Sc₃ZnC (No. 221) by PET-OMAD-S (machine-learned potential) → volume 17.6 Å^3/atom
Cu₂InAlSe₃S (No. 1) by r2SCAN+D3(BJ)-ATM → volume 21.9 Å^3/atom
hexagonal K₃Sb by DFT (r2SCAN) → volume 43.0 Å^3/atom; vs lab value: volume = 42.02 Å³/atom (diffraction)
Sr3Li2Mg2P4 (P-3m1) by hybrid DFT (HSE06) → volume 22.5 Å^3/atom
MnAl (Pm-3m), -0.8% biaxial strain in the (110) plane by MACE-MPA-0 (machine-learned potential) → volume 12.9 Å^3/atom
Lu4S4TeSe (C2/m) by DFT (PBEsol) → volume 26.0 Å^3/atom
NiSi₂ (No. 225), +3% uniaxial strain along [110] by GFN1-xTB (tight binding) → volume 15.0 Å^3/atom; vs lab value: unstrained NiSi2 (Fm-3m): volume = 13.17 Å³/atom (diffraction)
GeBi₂SeTe₃ (No. 160) by rVV10 → volume 32.7 Å^3/atom
trigonal BaSi₂ (No. 164) by DFT (PBEsol) → volume 24.6 Å^3/atom; vs lab value: volume = 25.20 Å³/atom (diffraction)
cubic Mg₂Si by HISS → volume 21.1 Å^3/atom; vs lab value: volume = 21.22 Å³/atom (diffraction)
CaH4O2BrCl (Cm) by MACE-MPA-0 (machine-learned potential) (remark: doubtful) → volume 18.6 Å^3/atom
CsK₃GaI₅ (No. 1) by DFT (PBEsol) → volume 44.1 Å^3/atom
AlVO4 (F-43m) by DFT (r2SCAN) → volume 20.9 Å^3/atom
NaCa₄B₃N₆ (No. 229) by SG4 → volume 13.3 Å^3/atom
Sc4Bi2AsTe (Cmmm) by DFT (r2SCAN) → volume 25.1 Å^3/atom
HfTi₄Mn (No. 12), -2.4% biaxial strain in the (001) plane by MACE-MPA-0 (machine-learned potential) → volume 16.2 Å^3/atom